We ran CHGNet 0.3.0 (machine-learned potential) on In7PAs6 (R3m, #160) (remark: without LO-TO splitting) and found that its highest zone-center phonon is 218 cm⁻¹.
When GaBAsSb (I2_12_12_1, #24) is calculated with r2SCAN (remark: doubtful), the electron effective mass is 0.29 electron masses.
When Na3As-type sodium antimonide (at 8 GPa) is calculated with HSE06, the volume is 23 Å³ per atom. Experimentally, Na3Sb (P63/mmc) at ambient pressure has a volume of 29.48 Å³/atom (diffraction).
When InNaRb2Br4 (P2/m, #10) is calculated with PBEsol, the lowest optical phonon at the zone centre (negative if imaginary) is 27.71 cm⁻¹, the mean electronic relative permittivity is 3.323 and the long-wavelength refractive index (mean over directions) is 1.823.
We ran HSE06+D3(BJ) on InSbTe3 (R3m) and found that its theoretical smallest direct gap is 0.879 eV.
We ran PET-OMat-S+D3(BJ) (machine-learned potential) on Cs2SiCl5Br (I4mm, #107) and found that its formation energy is -1.8 eV per atom.
When SnGe4C (I-4m2, #119) is calculated with PET-OMAD-S (machine-learned potential) (remark: doubtful: the cell is unstable against strain in DFT), the elastic constant C44 is 35.33 GPa, the Poisson's ratio (Hill average) is 0.323, the Vickers hardness (empirical estimate) is 4.763 GPa, the longitudinal speed of sound in a polycrystal is 4.586 km/s, the transverse speed of sound in a polycrystal is 2.344 km/s and the elastic Debye temperature is 286.6 K.
When L12 Rh3Sc is calculated with HSE06, the volume is 15 Å³ per atom. Experiment gives it a volume of 14.83 Å³/atom (diffraction).
When Cd3PbSeTe3 (Pmm2, #25) is calculated with PBEsol (remark: doubtful), the hole mass (harmonic mean over directions) is 0.850 m_e.
When Al3Mn4Si (P4/mmm, #123) (+0.75% biaxial strain in the (001) plane) is calculated with SCAN+rVV10, the density of states within about 0.2 eV of the Fermi level is 0.736 states/eV per atom, the spin polarisation near the Fermi level is -46.18 % and the largest spin moment on one atom is 2.864 μB.
When ReTiV2S8 (Pmm2, #25) is calculated with PBEsol+DMFT, the largest lasting moment of a d shell in the paramagnet is 0.652 μB, the largest instantaneous moment of a d shell is 1.834 μB and the mass enhancement of the quasiparticles is 1.542.
We ran PBEsol on Ta2NbV3 (R-3m) and found that its longitudinal speed of sound in a polycrystal is 5.102 km/s, its transverse speed of sound in a polycrystal is 2.305 km/s and its elastic Debye temperature is 310.6 K.
When ruthenium sesquisilicide (Ru2Si3) (P-3m1, #164) is calculated with PET-OMat-S (machine-learned potential), the formation energy is -0.4 eV per atom.
When BaV2F6 (P-31m) is calculated with r2SCAN (remark: not the ground state), the largest spin moment on one atom is 2.437 μB.
We ran LDA on CuCo2Hf (P4/mmm, #123) and found that its longitudinal speed of sound in a polycrystal is 5.299 km/s, its transverse speed of sound in a polycrystal is 2.821 km/s and its elastic Debye temperature is 408.5 K.
We ran PET-OMat-S (machine-learned potential) on Ru5NiCo2 (I4/mmm, #139) and found that its lowest optical phonon at the zone centre (negative if imaginary) is 120.4 cm⁻¹.